Simulation summary

Cu3SnO4 (C2/m) by r²SCAN+U (remark: with a line 92% as strong at 421 cm⁻¹) → strongest IR peak wavenumber 623 cm-1
Gd2NpO6 (Immm) by r²SCAN+U (remark: with a line 84% as strong at 299 cm⁻¹) → strongest IR peak wavenumber 352 cm-1
rhombohedral B₆Ba₂CoO₁₂ (No. 148) by PBEsol+U (remark: with a line 99% as strong at 1224 cm⁻¹) → strongest IR peak wavenumber 1384 cm-1
orthorhombic HfO₁₂V₄ (No. 60) by DFT (r2SCAN) (remark: with a line 82% as strong at 738 cm⁻¹) → strongest IR peak wavenumber 764 cm-1
cubic CaCu₃O₄ (No. 223) by r²SCAN+U (remark: with a line 98% as strong at 510 cm⁻¹) → strongest IR peak wavenumber 403 cm-1
trigonal AlCu₂FeO₄ (No. 164) by r²SCAN+U (remark: with a line 95% as strong at 359 cm⁻¹) → strongest IR peak wavenumber 450 cm-1
orthorhombic NiCrO₄ (nickel(II) chromate) (No. 63) by r²SCAN+U → strongest IR peak wavenumber 799 cm-1, integrated intensity of the strongest infrared band 1538 km/mol per formula unit, total IR intensity per unit volume 56.18 km/mol per Å³, strength of the most intense infrared absorption line normalised to the summed strength of all lines 40 %, highest Γ-point phonon frequency without LO–TO splitting 992 cm-1; vs measured: highest zone-centre phonon 925 cm⁻¹ (powder, infrared absorption)